At the PET-OMat-S (machine-learned potential) level, cuprite-type Ag₂O shows an elastic constant C11 of 69.48 GPa, an elastic constant C12 of 74.27 GPa and an elastic constant C44 of 3.36 GPa.
According to GGA-PBE, MgO₄Zn₃ in No. 156 (+0.5% biaxial strain in the (0001) plane) (remark: doubtful) has a static dielectric constant κ of 9.
At the PBE+D3(BJ) level, S₄Se₄Sn₃V in No. 164 shows a calculated bandgap energy of 0.0 eV.
At the PET-OMAD-S (machine-learned potential) level, Mg₃O₄Zn in No. 221 (+1.2% shear strain between [001] and [110]) shows a lowest zone-centre optic mode frequency (negative when imaginary) of 188.6 cm^-1.
According to r²SCAN, a freestanding sheet of MoSe₄W has a calculated direct band gap of 1.553 eV.
At the GGA-PBE level, InGa2AlO6 in R3 (-2% uniaxial strain along [0001]) shows a calculated direct band gap of 2.627 eV.
At the rSCAN level, 4H-Si (+3% biaxial strain in the (11-20) plane, other dimensions held) shows a directionally averaged hole effective mass (harmonic mean) of 0.245 m₀. Experiment gives unstrained Si (Fd-3m) a hole mass of 0.56 m_e (averaged value).
At the GGA-PBEsol level, a freestanding sheet of Mo₂S₃Se (remark: doubtful) shows an electron affinity (EA) of 3.8 eV.
According to HSE06@PBE, Rb5AuSb2 in R-3m (on the lattice of K5AuSb2) has a calculated bandgap energy of 1.6 eV.
At the SevenNet-l3i5 (machine-learned potential) level, BiFO in No. 166 shows an atomic volume of 16 Å^3/atom. When BiFO (P4/nmm) is measured, the volume is 14.57 Å³/atom (diffraction).
At the HSE level, SSeSn in No. 156 (on the lattice of GeSSe) shows a calculated bandgap energy of 0.8 eV. Measurements on SSeSn (alloy, P-3m1) find a band gap of 1.59 eV (nanostructure, diffuse reflectance).
At the GGA-PBE level, O₃PbTi in No. 221 (at 5 GPa) shows a GH of 100.3 GPa, a Hill-averaged Young's modulus of 256.7 GPa, an elastic constant C11 of 319.2 GPa, an elastic constant C12 of 131.9 GPa and an elastic constant C44 of 105.0 GPa. Experimentally, O3PbTi (P4mm) at ambient pressure has a Young's modulus of 81 GPa (298 K). Experimentally, O3PbTi (cubic paraelectric, Pm-3m) at ambient pressure has a C11 of 234 GPa (783 K) and a C44 of 62 GPa (783 K).
At the GGA-PBEsol level, PbSnO3 in P4mm (on the lattice of PbTiO3) (remark: doubtful; without LO-TO splitting) shows a highest phonon wavenumber at q = 0 (without LO–TO splitting) of 798 cm^-1.
At the GGA-PBEsol level, AlCoRu in No. 63 (+3% biaxial strain in the (001) plane, other dimensions held) shows an average nearest-neighbor distance of 2.462 angstrom, a d_min(Ru–first shell) of 2.482 angstrom and a longest Ru bond length in the first coordination shell of 3.023 angstrom.
At the GGA-PBE level, NiW in No. 166 (remark: without LO-TO splitting) shows a highest phonon wavenumber at q = 0 (without LO–TO splitting) of 245 cm^-1.
At the GGA-PBE level, zinc blende AlAs (+1.5% uniaxial strain along [111]) shows an atomic volume of 24 Å^3/atom. When unstrained AlAs (F-43m) is measured, the volume is 22.67 Å³/atom (diffraction).
According to GGA-PBEsol, N₄Nb₂TaV in No. 160 (at 4.5 GPa) has a D(E) averaged from about 0.2 eV below to about 0.2 eV above EF of 0.589 states/eV per atom.
At the GGA-PBE level, MnO₃V in No. 148 (on the lattice of MnNiO3) shows a D(E) averaged from about 0.2 eV below to about 0.2 eV above EF of 0.477 states/eV per atom, a spin polarisation near the Fermi level of -5.92 % and a max. atomic spin moment ms of 3.247 Bohr magnetons.
At the GGA-PBE level, AlFe₁₂V₃ in No. 187 shows a max. atomic spin moment ms of 2.050 Bohr magnetons.
According to PET-OMat-S+D3(BJ) (machine-learned potential), InN₂Sc in No. 166 (+1.5% biaxial strain in the (0001) plane) has a ΔE vs. the undeformed cell of 6.562 meV atom⁻¹ and a direction-averaged in-plane stress σip (positive for tension) of 5.831 GPa.
At the EAM (force field) level, Ni₂Pd in No. 187 shows an atomic volume of 13 Å^3/atom.
According to PET-OMAD-S (machine-learned potential), MgZnSi2N4 in P21 (+1.5% biaxial strain in the (001) plane) has a ΔE vs. the undeformed cell of 4.961 meV atom⁻¹ and a direction-averaged in-plane stress σip (positive for tension) of 4.993 GPa.
At the HSE06@PBE level, a freestanding sheet of GaInO₂ (remark: doubtful) shows an electron affinity (EA) of 5.5 eV.
According to GGA-PBEsol, W8CoCuSi2 in P422 has an atomic volume of 14 Å^3/atom.